Calculated properties

Formula  Space group  Theory  Volume per atom [A^3/atom]  expt.
hexagonal Li3RbBr4  #186  r²SCAN+rVV10  30  -
Ti<sub>2</sub>MnCo<sub>5</sub>B<sub>2</sub>  P4/mbm, #127  DFT-PBE  11  -
Sr<sub>2</sub>FeO<sub>3</sub>Cl  I4mm, #107  r²SCAN+U  17  Sr2FeO3Cl (P4/nmm): volume = 15.72 Å³/atom (diffraction)
PbReO<sub>4</sub>Cl  Pmn2<sub>1</sub>, #31  r²SCAN+rVV10  17  volume = 17.10 Å³/atom (173 K, diffraction)
PbTiBr<sub>6</sub>  R-3, #148  r²SCAN+rVV10  30  -
RbAg<sub>4</sub>Br<sub>5</sub>  I-4, #82  r²SCAN+rVV10  30  -
RbCd<sub>4</sub>Sb<sub>3</sub>  Cmcm, #63  r²SCAN+rVV10  31  -
AcCuCl<sub>4</sub>  P-6, #174  r²SCAN+rVV10  26  -